Computed values

[HSE06@PBE] MgHg₂Te₃ (magnesium mercury telluride) [I4̄m2, no. 119], (100) face, 9.2 Å thin film: electron affinity (EA) = 3.94 eV
[HSE06 hybrid DFT] MgGeN₂ [P3m1, no. 156], (112̄0) face, 9.7 Å thin film: electron affinity (EA) = 3.75 eV
[DFT-LDA] CdZn₂SSe₂ [Cm, no. 8], (010) face, 6.1 Å thin film: electron affinity (EA) = 4.31 eV
[GGA-PBEsol] AlN [F-43m], (110) surface, 12.4 Å film: electron affinity (EA) = 3.01 eV; vs expt.: AlN (wurtzite, P63mc): electron affinity 1.9 eV (298 K)
[SCAN] rock-salt PbSe [Fm3̄m, no. 225], (001) face, 9.3 Å thin film: electron affinity (EA) = 3.68 eV; vs expt.: PbSe (Fm-3m): electron affinity 4.2 eV
[LDA+U] TiO2 [Pnma], (001) surface, 4.5 Å film: electron affinity (EA) = 4.01 eV; vs expt.: TiO2 (rutile, P42/mnm): electron affinity 4 eV (single crystal, derived from Au barrier height, assuming effective mass 9 m0, Au Schottky barrier)
[GGA-PBE] orthorhombic Cd₂SnO₄, (010) face, 14.9 Å thin film: electron affinity (EA) = 5.32 eV
[LAK] wurtzite InSb, (101̄0) face, 12.1 Å thin film: electron affinity (EA) = 3.88 eV; vs expt.: InSb (zincblende, F-43m): electron affinity 4.6 eV (300 K)
[HSE06 hybrid DFT] ZnTe (zinc telluride), (110) face, 4.4 Å thin film: electron affinity (EA) = 2.78 eV; vs expt.: ZnTe (zincblende, F-43m): electron affinity 3.53 eV (300 K)
[DFT-LDA] 1T-GeI₂, nanosheet, number of layers: 4: electron affinity (EA) = 3.93 eV
[HSE06@PBE] GeHfO₄ [Cmmm, no. 65], (100) face, 9.8 Å thin film: electron affinity (EA) = 6.65 eV
[PBE+D3(BJ)] AgAlCl4 [C2/m], sheet, 3 layers: electron affinity (EA) = 3.50 eV
[DFT-LDA] SnBiSbTe₄ [R3m, no. 160], nanosheet, 1 layer thick: electron affinity (EA) = 4.51 eV
[GGA-PBEsol] rutile SnO₂ [P4₂/mnm, no. 136], (100) face, 11.9 Å thin film: electron affinity (EA) = 6.61 eV; vs expt.: SnO2 (P42/mnm): electron affinity 4.9 eV
[PBE+D3(BJ)] ZrSSe [P3m1, no. 156], nanosheet, number of layers: 2: electron affinity (EA) = 5.25 eV
[HSE06@PBE] SrSnO₂ (strontium tin oxide) [P2₁/m, no. 11], (010) face, 6.6 Å thin film: electron affinity (EA) = 1.59 eV
[GGA-PBEsol] InAl₂PAs₂ [I4̄m2, no. 119], (100) face, 4.1 Å thin film: electron affinity (EA) = 3.77 eV
[HSE06 hybrid DFT] MgTe (magnesium telluride) [F4̄3m, no. 216], (110) face, 20.7 Å thin film: electron affinity (EA) = 3.19 eV
[GGA-PBEsol] ordered Sr₀.₅Ca₀.₅TiO₃ [I4̄2m, no. 121], (100) face, 5.4 Å thin film: electron affinity (EA) = 2.39 eV
[GGA-PBE] TiSiC₂ [P6₃mc, no. 186], (101̄0) face, 8.3 Å thin film: electron affinity (EA) = 2.88 eV
[GGA-PBE] Pb₃SeTe₂ [P3̄m1, no. 164], (101̄0) face, 11.8 Å thin film: electron affinity (EA) = 4.09 eV
[GGA-PBE] AgGaSeTe [P3m1, no. 156], (112̄0) face, 3.8 Å thin film (remark: doubtful: the cells may differ in a second way, such as a distortion that only some of them made, so their differences needn't come from the stated change): electron affinity (EA) = 3.92 eV
[HSE06 hybrid DFT] Al2PAs [R3m], (11-20) surface, 7.9 Å film: electron affinity (EA) = 4.11 eV
[PBE+D3(BJ)] lautite (CuAsS), (010) face, 3.8 Å thin film: electron affinity (EA) = 4.97 eV
[r2SCAN meta-GGA] NiGa₂S₄ (nickel gallium sulfide) [P3̄m1, no. 164], nanosheet, number of layers: 2 (remark: not the ground state): electron affinity (EA) = 3.73 eV
[PW91] Mg₂ZnSi₃N₆ [Cm, no. 8], (010) face, 4.6 Å thin film: electron affinity (EA) = 3.96 eV
[HSE06 hybrid DFT] ordered Sc₀.₅Ga₀.₅N [Pmmn, no. 59], (010) face, 9.0 Å thin film: electron affinity (EA) = 1.93 eV
[DFT-LDA] α-GeSe, nanosheet, number of layers: 2: electron affinity (EA) = 3.82 eV; vs expt.: GeSe (Pnma): electron affinity 4.27 eV (ionisation energy less the band gap)
[GGA-PBEsol] CuPt-ordered In₀.₅Ga₀.₅Sb, (112̄0) face, 8.9 Å thin film: electron affinity (EA) = 3.98 eV
[GGA-PBEsol] ordered CdS₀.₇₅Te₀.₂₅ [R3̄m, no. 166], (112̄0) face, 3.9 Å thin film: electron affinity (EA) = 4.17 eV
[DFT-LDA] molybdomenite (PbSeO₃), nanosheet, number of layers: 2: electron affinity (EA) = 3.03 eV
[MS2] Al2TeSe, neutral Te vacancy in a sheet, 36-atom cell (remark: doubtful): electron affinity (EA) = 4.11 eV